Calculated properties

According to MACE-MPA-0 (machine-learned potential), Sn2SrRb2Se4 (C2/m) has a shear modulus (VRH average) of 7.95 GPa, a Young's modulus E in the Hill approximation of 20.67 GPa, a Poisson's ratio (Hill) of 0.300, a polycrystalline P-wave velocity of 2.525 km/s, a v_t (polycrystal) of 1.349 km/s and an elastic-constant Debye temperature T_D of 138.1 K.
At the PET-MAD-S 1.6 (machine-learned potential) level, Al5SiS4 (I4/m) (at a pressure of 8 GPa) shows a volume of 15.4 A^3/atom.
At the GGA-PBEsol level, cubic aluminium arsenide (remark: without LO-TO splitting) shows an ω_max(Γ) of 353 cm^-1. In the lab, it shows a highest zone-centre phonon of 363 cm⁻¹ (zinc blende, Raman).
According to optB88-vdW, Al5W2Ti (P4/mmm) (+1% uniaxial deformation along [110]) has a N(E) within ~0.2 eV of E_F of 0.649 states/eV per atom.
According to EAM (force field), Ag5Co (P4/mmm) has a lowest zone-center optical phonon frequency (negative if imaginary) of 58.53 cm^-1.
According to DFT-LDA, CsAlS2 (C2/c) (-2.25% uniaxial strain along [010]) has a volume of 27.8 A^3/atom.
At the r²SCAN level, Ga6Cr6Mn (Immm) (remark: doubtful) shows a net spin moment of 0.37 μB per atom.
According to MS-PBEl, ReMo2Te6 (C2/m) has a N(E) within ~0.2 eV of E_F of 0.554 states/eV per atom.
At the GGA-PBEsol level, Ca2Sr2Sb2S (I4/mmm) shows a formation energy from the elements of -1.37 eV atom⁻¹.
According to N12-SX, InBiS3 (Cmc2_1) has a computed minimum vertical band gap of 2.566 eV and a median ħω of optical transitions of 5.114 eV. Measurements on InBiS3 (Pnma) find a band gap of 1.3 eV (film, 500 nm, optical absorption).
At the HSE level, KAuSe2O8 (P-1) shows a computed minimum vertical band gap of 3.940 eV and a median ħω of optical transitions of 9.309 eV.
At the GFN1-xTB (tight binding) level, Si2C3 (C2/m) (+1% uniaxial deformation along [100]) shows a volume of 10.5 A^3/atom.